Computed values

LiCeF5 (I4_1/a) | the Bethe-Salpeter equation (on r²SCAN's bands) | BSE binding energy of the lowest singlet exciton 1.961 eV | splitting between the lowest singlet and the first non-dark singlet 15 meV
CuCdAlS3 (C222) | r²SCAN+rVV10 | density 4.09 g/cm³ | formation energy ΔEcp relative to the most competing phases 23 meV/atom | cohesive energy 3.96 eV atom⁻¹
SrB2S4 (P2_1/c) | DFT-r2SCAN | density 2.97 g/cm³ | formation energy ΔEcp relative to the most competing phases -18 meV/atom | cohesive energy 4.79 eV atom⁻¹
Fe5Ga3 (Cmmm), (111) surface | DFT-r2SCAN | surface formation energy 1.71 J m⁻²
Sc2TeS2 (Fddd) | DFT-r2SCAN | atomic volume 24.4 Å³ per atom
Y3ZnN (Pm-3m) | r²SCAN, harmonic | minimum optical phonon frequency at q = 0 (r2SCAN, imaginary given as negative) 97 cm⁻¹ | r2SCAN maximum zone-center phonon frequency without the nonanalytic correction 382 cm⁻¹ | lowest phonon frequency at cell-doubling wave vectors from r2SCAN (negative values denote imaginary modes) -76 cm⁻¹ | r²SCAN minimum phonon frequency (negative if imaginary, otherwise set to 0) -76 cm⁻¹ | max. phonon freq. (r2SCAN) 468 cm⁻¹
CaMg3Bi3(02-21) surface (R3c) | DFT-r2SCAN (remark: perhaps lowered by a distortion) | surface formation energy 0.43 J m⁻²
NiAs2O6 (P-31m) | DFT-r2SCAN | density 5.79 g/cm³ | formation energy ΔEcp relative to the most competing phases -47 meV/atom | cohesive energy 4.36 eV atom⁻¹
CrTi3Te6 (C2/m) | DFT-r2SCAN | largest atomic magnetic moment 3.66 Bohr magnetons | net magnetization 0.02 T | modulus of the electron spin polarization P(EF) 20 % | energy by which FM order is favored over the best competing order -17 meV per magnetic atom
YAlCO (R-3m) | rev-vdW-DF2 | calculated band gap Eg 0.67 eV
BaZn3Al2 (Cmcm) | r²SCAN+rVV10 | incompressibility 59 GPa
BeCdSn2P4 (I-4) | Boltzmann equation in r²SCAN+rVV10 | Wigner coherence term as a fraction of the total lattice thermal conductivity at 300 K (r2SCAN, Boltzmann transport) 0.28 % | κph anisotropy ratio (max/min, 300 K, r2SCAN-BTE) 1.10 | lattice contribution to the thermal conductivity along the least conducting axis at 300 K, calculated by solving the BTE with the r²SCAN functional 17.52 W/(m·K) | ⟨Γ/ω⟩ (phonon BTE, r2SCAN, 300 K) 0.56 % | average lattice thermal conductivity at 300 K from the Boltzmann transport equation with r2SCAN 18.70 W/(m·K)
Y2Mg3In3 (Pmmm) | DFT-r2SCAN | ρph(300 K) along the best-conducting direction (r2SCAN, SOC-corrected where applicable) 16.72 uOhm cm
V3B2 (P4/mbm) | DFT-r2SCAN | ΔEf -0.80 eV atom⁻¹ [expt.: formation enthalpy = -303.76 kJ/mol (298 K)]
CuAlGeS4 (I-4) | DFT-HSE06 | calculated smallest direct band-gap energy Eg,dir 3.29 eV | calculated fundamental gap including spin–orbit effects 3.09 eV | density 3.33 g/cm³ | formation energy ΔEcp relative to the most competing phases 15 meV/atom [expt.: CuAlGeS4 (tetragonal): density = 3.35 g/cm³ (directly measured)]
Pm4HgS2 (P6_3/mmc) | r²SCAN+rVV10, from the optical spectrum | plasma frequency of the Drude term 2.22 eV
HfSe2 (P-3m1) | perturbation theory (r²SCAN) | ε∞ (AMSET input) 9.5
TiPd2Al3 (P4/mmm), (103) surface | DFT-r2SCAN | E_vac − EF 4.75 eV
Y3Pd2Zn9 (Immm) | DFT-r2SCAN | density 7.27 g/cm³ | formation energy ΔEcp relative to the most competing phases 12 meV/atom | cohesive energy 2.92 eV atom⁻¹ | N(EF) 0.49 per eV per atom
Mn2Pd4GaSb (R-3m) | DFT-r2SCAN | shear modulus of elasticity 23 GPa | tensile modulus 65 GPa
β-CuSCN (R3m) | DFT-HSE06 | calculated smallest direct band-gap energy Eg,dir 3.67 eV | density 2.81 g/cm³ | formation energy ΔEcp relative to the most competing phases 257 meV/atom [expt.: CuSCN (phase not stated): density = 2.846 g/cm³; CuSCN (rhombohedral beta-CuSCN, R3m): smallest direct gap = 3.84 eV (film, UV-vis absorption)]
Ca2Ni(OH)6 (P2_1/c) | r²SCAN+U (remark: without LO-TO splitting) | highest-frequency Γ mode without LO–TO splitting 3734 cm⁻¹
CaPtGe2 (Immm) | DFT-r2SCAN | ΔEf -0.79 eV atom⁻¹
YTaGe (P4/nmm) | r²SCAN+rVV10, from the optical spectrum | plasma frequency of the Drude term 3.71 eV
n = 3 Ruddlesden–Popper Sr4Ti3O10 | r²SCANh | calculated band gap Eg 3.12 eV [expt.: Sr4Ti3O10 (I4/mmm): band gap = 3.39 eV (film, 49.3 nm, in the basal plane, ellipsometry and reflectivity)]
Hg3BeS4 (I-42m) | r²SCAN+rVV10, harmonic | minimum optical phonon frequency at q = 0 (r2SCAN, imaginary given as negative) 25 cm⁻¹ | r2SCAN maximum zone-center phonon frequency without the nonanalytic correction 504 cm⁻¹ | lowest phonon frequency at cell-doubling wave vectors from r2SCAN (negative values denote imaginary modes) 20 cm⁻¹ | r²SCAN minimum phonon frequency (negative if imaginary, otherwise set to 0) 0 cm⁻¹ | max. phonon freq. (r2SCAN) 525 cm⁻¹ | average phonon frequency (r2SCAN) 206 cm⁻¹
Ta2Cr2C3 (R-3m) | DFT-r2SCAN | atomic volume 11.2 Å³ per atom
Mn(SeO3)2 (P2_1/c) | DFT-r2SCAN | magnetization M 0.00 μB/atom
WMn3B4 (Pm) | r²SCAN+DMFT at 600 K with a fixed double counting, paramagnetic, with an assumed rate for phonons | ρ(T = 600 K) calculated within DMFT 105 uOhm cm | Seebeck coefficient S at T = 600 K from dynamical mean-field theory 5.5 uV/K
Nb4CrSi3(2 1 0) surface (I4/mcm) | DFT-r2SCAN | E_vac − EF 4.29 eV
SmFe4Al8 (I4/mmm) | time-dependent r²SCAN | TDDFT principal electron energy-loss peak position 17.2 eV
Ca2GeVO6 (P2_1/c), element: V | harmonic phonons in HSE06 (with PBEsol+U's Born charges) | lowest HSE06 optical phonon frequency at Γ (negative if imaginary) 124 cm⁻¹ | HSE06 highest zone-center phonon frequency without the non-analytical correction 830 cm⁻¹ | HSE06 frequency of the lowest cell-doubling zone-boundary mode (imaginary modes shown as negative) 91 cm⁻¹ | frequency of the most unstable phonon mode in HSE06 (negative, or 0 if all modes are stable) 0 cm⁻¹ | HSE06 maximum phonon frequency ω_max 830 cm⁻¹ | mean phonon wavenumber at the HSE06 level 362 cm⁻¹